DFT results

| formula | space group | case | theory | remark | net magnetization [μB per atom] | experimental value |
|---|---|---|---|---|---|---|
| tetragonal holmium silver sulfide HoAgS2 | I41/amd, No. 141 | on the lattice of HoAgSe2 | DFT (PBEsol) | - | 0.96 | - |
| RhCo2Ni | Pmm2 | -2.4% uniaxial strain along [010] | DFT (PBE) | - | 1.22 | - |
| hexagonal yttrium cobalt manganese oxide Y2CoMnO6 | P-6m2, No. 187 | - | DFT-LDA | - | 0.56 | - |
| CaCu5-type LaNi5 | - | +0.8% biaxial strain in the (0001) plane | PW91 | - | 0.24 | - |
| Zn4VN4 | P-43m | - | TPSS | - | 0.11 | - |
| C14 WFe2 | - | - | DFT (PBE) | doubtful | 0.38 | - |
| orthorhombic niobium ruthenium oxide NbRuO4 | Cmmm, No. 65 | - | DFT (PBE) | - | 0.16 | - |
| orthorhombic copper tin oxide CuSn3O4 | Fmm2, No. 42 | - | PBE+D3(BJ) | - | 0.00 | - |
| RuFe2Ni | P4/mmm | at 5 GPa | DFT-LDA | - | 1.24 | - |
| Gd14Sn3As12 | R3 | - | PBE+U | - | 3.56 | - |
| monoclinic InVP2Cl2 | Pm, No. 6 | -1% biaxial strain in the (100) plane | DFT-LDA | - | 0.33 | - |
| tetragonal rhenium manganese indium carbide Re3Mn3In2C2 | P-4m2, No. 115 | - | DFT (PBE) | not the ground state | 0.65 | - |
| cubic sodium manganese chloride Na6MnCl8 | Fm-3m, No. 225 | - | PBE0 | - | 0.33 | - |
| cubic Cd2MoSiO6 | Fm-3m, No. 225 | - | DFT-LDA | - | 0.10 | - |
| monoclinic Fe-Co-Pd-Ni compound Fe2Co2Pd3Ni | P2/m, No. 10 | +1.6% biaxial strain in the (001) plane | PW91 | - | 1.44 | - |
| FeAl2O4 | Fd-3m | +2% uniaxial strain along [110] | rSCAN | - | 0.00 | - |
| hexagonal FeNbAs2Cl2 | P-6m2, No. 187 | spins alternating (10-10) planes | DFT (PBEsol) | - | 0.00 | - |
| tetragonal Al-Mo-Co compound AlMoCo6 | P4/mmm, No. 123 | - | DFT-LDA | - | 0.05 | - |
| hexagonal molybdenum rhenium sulfide MoReS4 | P-6m2, No. 187 | - | DFT (PBE) | - | 0.08 | - |
| hexagonal Mo-Ni-Sn compound Mo2Ni3Sn | P63/mmc, No. 194 | - | DFT (PBE) | - | 0.09 | - |
| tetragonal manganese platinum germanide MnPtGe | P42/mmc, No. 131 | - | revTPSS | - | 1.41 | MnPtGe (P-62c): saturation moment per atom 1.1 μB (powder, 1.8 K, SQUID magnetometry) |
| trigonal vanadium rhenium sulfide VReS4 | P-3m1, No. 164 | +1.5% biaxial strain in the (0001) plane | DFT-LDA | - | 0.00 | - |
| tetragonal NbWFe2Ga4Ge4 | I-42m, No. 121 | - | r2SCAN meta-GGA | not the ground state | 0.41 | - |
| vanadium sulfide VS2 | - | atomically thin sheet | HSE06 hybrid DFT | - | 0.33 | - |
| hexagonal Ti-Mn-Sn compound Ti3Mn3Sn2 | P-6m2, No. 187 | - | DFT (PBE) | doubtful | 0.67 | - |
| monoclinic hafnium titanium tantalum oxide HfTi2TaO8 | Pm, No. 6 | - | DFT (PBEsol) | - | 0.07 | - |
| pyroxene-type FeGeO3 | - | - | r2SCAN meta-GGA | - | 0.00 | - |
| WReSe4 | P-6m2 | at 1 GPa | DFT-LDA | - | 0.00 | - |
| NaCrN2 | I-42d | - | DFT (PBE) | - | 0.24 | - |
| monoclinic lanthanum nickel aluminum germanide La2Ni7AlGe2 | P2/m, No. 10 | - | DFT (PBE) | - | 0.00 | - |
| CsFeBr4 | P4/mmm | - | r2SCAN meta-GGA | - | 0.00 | - |
| hexagonal ReSnS2Te2 | P-6m2, No. 187 | - | rSCAN | - | 0.11 | - |